## Ca4Sb2S (space group I-42d, No. 122), Te incorporated on the Sb sublattice, 1 in 8
PBEsol results
remark: doubtful: the moment doesn't fit the electron count, so bands are partly filled on this k-mesh
calculated largest energy gap near the Fermi level: 0.753 eV
calculated E_LUMO − E_HOMO: 0.000 eV

## HfSn2GeO8 (space group P-4m2, No. 115), S incorporated on the O sublattice (next to 1 Hf and 2 Sn), 1 in 16
DD-PBE0 results
calculated largest energy gap near the Fermi level: 3.358 eV
calculated E_LUMO − E_HOMO: 3.358 eV

## chalcopyrite zinc tin diarsenide (space group I-42d, No. 122), Ga incorporated on the Sn sublattice, 1 in 8
HSE06 results
calculated largest energy gap near the Fermi level: 0.765 eV
calculated E_LUMO − E_HOMO: 0.000 eV
experiment: undoped ZnSnAs2 (chalcopyrite, I-42d): band gap 0.73 eV (at Γ)

## ScTaO4 (space group Pmn21)
r2SCAN+D3(BJ)-ATM results
calculated largest energy gap near the Fermi level: 4.660 eV
calculated E_LUMO − E_HOMO: 4.660 eV

## MgCd7Se4Te4 (space group P3m1, No. 156), far pair
HSE06 results
calculated largest energy gap near the Fermi level: 1.194 eV
calculated E_LUMO − E_HOMO: 1.194 eV

## Nb2Co2GaSb (space group I-42d)
HSE06 results
calculated largest energy gap near the Fermi level: 1.270 eV
calculated E_LUMO − E_HOMO: 1.270 eV

## SrB2S4 (space group Cc, No. 9), N incorporated on the S sublattice (site 2 of 4), 1 in 24
PBEsol results
remark: doubtful
calculated largest energy gap near the Fermi level: 2.021 eV

## SnGe2Si3N8 (space group Pm, No. 6)
PBEsol results
calculated largest energy gap near the Fermi level: 2.471 eV
calculated E_LUMO − E_HOMO: 2.471 eV

## rhombohedral dibismuth tritelluride, Mn incorporated on the Bi sublattice, 1 in 14
HISS results
calculated largest energy gap near the Fermi level: 1.006 eV
total magnetization of the cell: 4 Bohr magnetons
max. atomic spin moment m_s: 4.645 Bohr magnetons
experiment: undoped Bi2Te3 (rhombohedral, R-3m): band gap 0.14 eV (ceramic, 300 K, FTIR optical absorption)

## Ga2Al2PAs3 (space group Cm), neutral Ga vacancy (site 3 of 3), 32-atom cell
HSE06 results
remark: doubtful: the moment doesn't fit the electron count, so bands are partly filled on this k-mesh
calculated largest energy gap near the Fermi level: 1.185 eV
calculated E_LUMO − E_HOMO: 0.000 eV
total magnetization of the cell: 2 Bohr magnetons
max. atomic spin moment m_s: 0.405 Bohr magnetons

## MgCd2HgS4 (space group I-42m, No. 121)
r2SCAN0 results
calculated largest energy gap near the Fermi level: 3.113 eV
calculated E_LUMO − E_HOMO: 3.113 eV

## MgCd5Te6 (space group P-4m2), neutral Mg-on-Cd antisite (site 1 of 3), 24-atom cell
DD-r2SCANH results
calculated largest energy gap near the Fermi level: 2.224 eV
calculated E_LUMO − E_HOMO: 2.224 eV

## Pb5SSe2Te2 (space group Immm, No. 71), neutral Se-on-Pb antisite (next to 2 S and 4 Te), 30-atom cell
optB88-vdW results
calculated largest energy gap near the Fermi level: 0.320 eV
calculated E_LUMO − E_HOMO: 0.320 eV

## MgCd2Hg2Te5 (space group Cm), In substituting for Cd (site 2 of 2), 1 in 6
r2SCAN+D3(BJ)-ATM results
calculated largest energy gap near the Fermi level: 0.640 eV
calculated E_LUMO − E_HOMO: 0.000 eV

## M-yttrium orthotantalate, Mo incorporated on the Ta sublattice, 12.5% Mo
PBEsol results
calculated largest energy gap near the Fermi level: 2.628 eV
calculated E_LUMO − E_HOMO: 0.378 eV
experiment: undoped YTaO4 (C2/c): band gap 5.0 eV (transmittance)

## In2Ga4AlAs7 (space group R3m, No. 160)
GW (G₀W₀@r2SCAN) results
calculated largest energy gap near the Fermi level: 0.897 eV
calculated E_LUMO − E_HOMO: 0.897 eV

## Na3Ba3PBi2 (space group P31m, No. 157), neutral Ba monovacancy, 27-atom cell
HSE06 results
calculated largest energy gap near the Fermi level: 1.009 eV
calculated E_LUMO − E_HOMO: 0.000 eV

## YInI6, neutral Y-on-In antisite in a sheet, 32-atom cell
r2SCAN+D3(BJ) results
calculated largest energy gap near the Fermi level: 2.315 eV
calculated E_LUMO − E_HOMO: 2.315 eV

## TlGeVCl6 (space group P312, No. 149), neutral H at an interstitial site, 27-atom cell
HSE06 results
calculated largest energy gap near the Fermi level: 1.042 eV
calculated E_LUMO − E_HOMO: 0.356 eV
total magnetization of the cell: 7 Bohr magnetons
max. atomic spin moment m_s: 2.406 Bohr magnetons

## NiPbF6 (space group R-3, No. 148), Sn incorporated on the Pb sublattice, 1 in 4
HISS results
calculated largest energy gap near the Fermi level: 4.900 eV
calculated E_LUMO − E_HOMO: 4.900 eV
total magnetization of the cell: 8 Bohr magnetons
max. atomic spin moment m_s: 1.823 Bohr magnetons

## zinc-blende beryllium selenide (space group F-43m, No. 216), C incorporated on the Se sublattice, 1 in 27
r2SCAN results
remark: doubtful: the moment doesn't fit the electron count, so bands are partly filled on this k-mesh
calculated largest energy gap near the Fermi level: 2.884 eV
calculated E_LUMO − E_HOMO: 0.000 eV
experiment: undoped BeSe (F-43m): band gap 4.0 eV

## SrMg2F6 (space group P-31m), Cd substituting for Mg, 1 in 6
PBEsol+U+D3 results
calculated largest energy gap near the Fermi level: 5.624 eV
calculated E_LUMO − E_HOMO: 5.624 eV

## Rb2SrCaAs2 (space group P-4m2, No. 115), S incorporated on the As sublattice, 1 in 8
PBEsol results
calculated largest energy gap near the Fermi level: 0.792 eV
calculated E_LUMO − E_HOMO: 0.000 eV

## Mg3Cd4Se2Te5 (space group P1, No. 1), Hg incorporated on the Cd sublattice (site 1 of 4), 1 in 8
MN12-SX results
calculated largest energy gap near the Fermi level: 1.887 eV
calculated E_LUMO − E_HOMO: 1.887 eV